First-principles data

| compound | space group | expt. | method | remark | result |
|---|---|---|---|---|---|
| In1 Ni3 S2 Sn1 | R-3m | - | DFT (r2SCAN) | the magnetic order is undecided | largest atomic moment 0.08 μB; magnetisation 0.03 T; size of the spin polarisation at Fermi level 8 %; lead of parallel spins over the best other order 0.0 meV per magnetic atom |
| Cs1 I3 Ni1 | P6_3/mmc | - | r2SCAN+rVV10 | - | largest atomic moment 1.42 μB; magnetisation 0.00 T; lead of parallel spins over the best other order -18 meV per magnetic atom |
| Ir1 Ni1 O6 Sr2 | C2/m | - | r2SCAN+U | - | largest atomic moment 1.69 μB; magnetisation 0.00 T; lead of parallel spins over the best other order -12 meV per magnetic atom |
| B6 Lu2 Ni3 | Cmmm | - | DFT (r2SCAN) | the magnetic order is undecided | largest atomic moment 0.23 μB; magnetisation 0.05 T; size of the spin polarisation at Fermi level 10 %; lead of parallel spins over the best other order 1 meV per magnetic atom |
| Cr2(CN2)3 | R-3c | - | DFT (r2SCAN) | - | largest atomic moment 2.48 μB; magnetisation 0.57 T; lead of parallel spins over the best other order 22 meV per magnetic atom |
| SrMnGe | P4/nmm | ordered moment = 3.29 μB (powder, for Mn, neutron diffraction) | r2SCAN+rVV10 | - | largest atomic moment 4.00 μB; magnetisation 0.00 T; lead of parallel spins over the best other order -288 meV per magnetic atom |
| Bi2 Mn2 Te5 | P-3m1 | - | r2SCAN+rVV10 | - | largest atomic moment 4.44 μB; magnetisation 0.00 T; lead of parallel spins over the best other order -17 meV per magnetic atom |
| CuAu-type TiHg | - | - | DFT (PBEsol) | the magnetic order is undecided | largest atomic moment 0.43 μB; magnetisation 0.18 T; size of the spin polarisation at Fermi level 22 %; lead of parallel spins over the best other order 2 meV per magnetic atom |
| chalcopyrite MnGeAs2 | - | - | DFT (r2SCAN) | - | largest atomic moment 4.09 μB; magnetisation 0.00 T; lead of parallel spins over the best other order -127 meV per magnetic atom |
| LaTiOS2 | Pnma | - | r2SCAN+rVV10 | - | largest atomic moment 0.53 μB; magnetisation 0.00 T; lead of parallel spins over the best other order -34.8 meV per magnetic atom |
| W2CrNiB3 | Cmcm | - | r2SCAN+rVV10 | the magnetic order is undecided | largest atomic moment 0.51 μB; magnetisation 0.00 T; size of the spin polarisation at Fermi level 0.0 %; lead of parallel spins over the best other order -2 meV per magnetic atom |
| BaMn2Sb2 | P-3m1 | BaMn2Sb2 (tetragonal ThCr2Si2-type, I4/mmm): ordered moment = 3.83 μB (single crystal, for Mn, 6 K, single-crystal neutron diffraction) | r2SCAN+rVV10 | - | largest atomic moment 4.26 μB; magnetisation 0.00 T; lead of parallel spins over the best other order -203.8 meV per magnetic atom |
| Cr1 Cs2 I6 In1 | Fm-3m | - | DFT (r2SCAN) | - | largest atomic moment 3.35 μB; magnetisation 0.00 T; lead of parallel spins over the best other order -58 meV per magnetic atom |
| Li1 Mn1 O2 | Pmmn | ordered moment = 3.69 μB (for Mn, at 11 K, by neutron diffraction, on a powder) | r2SCAN+U | - | largest atomic moment 3.27 μB; magnetisation 0.00 T; lead of parallel spins over the best other order -93 meV per magnetic atom |
| As2 Ca1 Mn2 | P-3m1 | - | r2SCAN+rVV10 | - | largest atomic moment 4.02 μB; magnetisation 0.00 T; lead of parallel spins over the best other order -342 meV per magnetic atom |
| As1 In1 Mn1 Se1 | R3m | - | DFT (r2SCAN) | - | largest atomic moment 4.28 μB; magnetisation 0.00 T; lead of parallel spins over the best other order -60 meV per magnetic atom |
| Co2 Ge2 O7 Sr1 | Cmcm | - | DFT (r2SCAN) | - | largest atomic moment 2.42 μB; magnetisation 0.00 T; lead of parallel spins over the best other order -24 meV per magnetic atom |
| Ac1 Ni2 | I4_1/amd | - | DFT (r2SCAN) | the magnetic order is undecided | largest atomic moment 0.13 μB; magnetisation 0.04 T; size of the spin polarisation at Fermi level 17 %; lead of parallel spins over the best other order 0.0 meV per magnetic atom |
| Ca2 Co1 H6 Rh1 | Fm-3m | - | DFT (r2SCAN) | - | largest atomic moment 1.05 μB; magnetisation 0.04 T; size of the spin polarisation at Fermi level 60 %; lead of parallel spins over the best other order 47.7 meV per magnetic atom |
| Nb2 Sn1 Ti1 | P4_2/mmc | - | DFT (r2SCAN) | - | largest atomic moment 0.72 μB; magnetisation 0.20 T; size of the spin polarisation at Fermi level 12 %; lead of parallel spins over the best other order 8 meV per magnetic atom |
| Br2 O1 Os1 | Immm | - | optB86b-vdW | the magnetic order is undecided | largest atomic moment 0.16 μB; magnetisation 0.00 T; size of the spin polarisation at Fermi level 0.0 %; lead of parallel spins over the best other order -3 meV per magnetic atom |
| LaCoGe2 | Cmcm | - | DFT (r2SCAN) | - | largest atomic moment 1.06 μB; magnetisation 0.00 T; size of the spin polarisation at Fermi level 0.0 %; lead of parallel spins over the best other order -37 meV per magnetic atom |
| Y3Ru6Sn5 | Immm | - | DFT (r2SCAN) | - | largest atomic moment 0.81 μB; magnetisation 0.00 T; size of the spin polarisation at Fermi level 0.0 %; lead of parallel spins over the best other order -10 meV per magnetic atom |
| Li7Cr2O6F3 | P-1 | - | r2SCAN+U | - | largest atomic moment 1.67 μB; magnetisation 0.00 T; lead of parallel spins over the best other order -9 meV per magnetic atom |
| Co1 P1 Zr4 | P4/mcc | - | r2SCAN+rVV10 | the magnetic order is undecided | largest atomic moment 0.26 μB; magnetisation 0.01 T; size of the spin polarisation at Fermi level 1 %; lead of parallel spins over the best other order 3 meV per magnetic atom |
| ScCo3B2 | P6/mmm | - | DFT (r2SCAN) | - | largest atomic moment 0.54 μB; magnetisation 0.05 T; size of the spin polarisation at Fermi level 3 % |
| Hg1 Ni1 Sr4 | F-43m | - | DFT (r2SCAN) | - | largest atomic moment 0.07 μB; magnetisation 0.03 T; size of the spin polarisation at Fermi level 17 % |
| F6 Mo1 Na1 | C2/m | - | r2SCAN+U | the magnetic order is undecided | largest atomic moment 0.53 μB; magnetisation 0.09 T; lead of parallel spins over the best other order 0.0 meV per magnetic atom |
| Ga1 Li1 Sc2 | Fm-3m | - | DFT (r2SCAN) | the magnetic order is undecided | largest atomic moment 0.11 μB; magnetisation 0.06 T; size of the spin polarisation at Fermi level 15 %; lead of parallel spins over the best other order 0.8 meV per magnetic atom |
| LaNi2 | P6/mmm | - | DFT (r2SCAN) | - | largest atomic moment 0.42 μB; magnetisation 0.00 T; size of the spin polarisation at Fermi level 0.0 %; lead of parallel spins over the best other order -5.7 meV per magnetic atom |
| B1 C1 F1 Y4 | R-3m | - | DFT (PBEsol) | the magnetic order is undecided | largest atomic moment 0.23 μB; magnetisation 0.00 T; size of the spin polarisation at Fermi level 0.0 %; lead of parallel spins over the best other order -4 meV per magnetic atom |
| Li3 Rh1 | P6/mmm | - | r2SCAN+D4 | - | largest atomic moment 0.59 μB; magnetisation 0.12 T; size of the spin polarisation at Fermi level 24 %; lead of parallel spins over the best other order 6 meV per magnetic atom |